Simulation summary

crystal & symmetry & case & functional & result & experiment \\
\hline
orthorhombic WSnS4 & Imma & - & GGA-PBEsol & lowest ω_opt(Γ) (< 0 if imaginary) -45.72 cm-1 & - \\
orthorhombic AgNbO2S & Ima2 & - & SevenNet-l3i5 (machine-learned potential) & lowest ω_opt(Γ) (< 0 if imaginary) 23.64 cm-1 & - \\
Sn2LaNbO6 & Fm-3m & - & GGA-PBEsol & lowest ω_opt(Γ) (< 0 if imaginary) -233.2 cm-1 & - \\
rock-salt indium(II) telluride & - & -2% axial strain in the [001] direction & PET-OMat-S (machine-learned potential) & lowest ω_opt(Γ) (< 0 if imaginary) 56.25 cm-1 & - \\
tetragonal CaFCl & P4/nmm & using the SrFCl cell parameters & GGA-PBE & lowest ω_opt(Γ) (< 0 if imaginary) 32.53 cm-1; ε∞ (isotropic average) 2.865; mean long-wavelength refractive index 1.693; signed birefringence (nε − nω) -0.028 & unstrained CaFCl (P4/nmm): refractive index 1.635 (at 589 nm, along c) \\
SrZrO3 & I4/mcm & on the lattice of SrTiO3 & MACE-MPA-0 (machine-learned potential) & lowest ω_opt(Γ) (< 0 if imaginary) -149.4 cm-1 & - \\
hexagonal Co3Pd & P-6m2 & - & EAM (force field) & lowest ω_opt(Γ) (< 0 if imaginary) 77.43 cm-1 & - \\
CaF2-type nickel disilicide & - & uniaxial [001] strain of +2.4%, laterally clamped & MACE-MPA-0 (machine-learned potential) & lowest ω_opt(Γ) (< 0 if imaginary) 244.8 cm-1 & - \\
rhombohedral Li2NbBiO6 & R-3 & under biaxial strain of +0.75% in the (0001) plane & GGA-PBE & lowest ω_opt(Γ) (< 0 if imaginary) 105.6 cm-1; ε∞ (isotropic average) 7.029; mean long-wavelength refractive index 2.651 & - \\
monoclinic InGaS2 & Pm & - & PET-MAD-S 1.6+D3(BJ) (machine-learned potential) & lowest ω_opt(Γ) (< 0 if imaginary) 55.50 cm-1 & - \\
La2FeTiS6 & Fm-3m & - & MACE-MPA-0 (machine-learned potential) & lowest ω_opt(Γ) (< 0 if imaginary) -164.1 cm-1 & - \\
ceria (CeO2) & Fm-3m & +1% biaxial strain in the (111) plane & GGA-PBEsol & lowest ω_opt(Γ) (< 0 if imaginary) 268.9 cm-1; ε∞ (isotropic average) 7.846; mean long-wavelength refractive index 2.801; signed birefringence (nε − nω) 0.045 & unstrained CeO2 (Fm-3m): electronic permittivity 5.31 (single crystal, transmissivity and reflectivity); unstrained CeO2 (cubic, Fm-3m): refractive index 2.2 (at 5000 nm) \\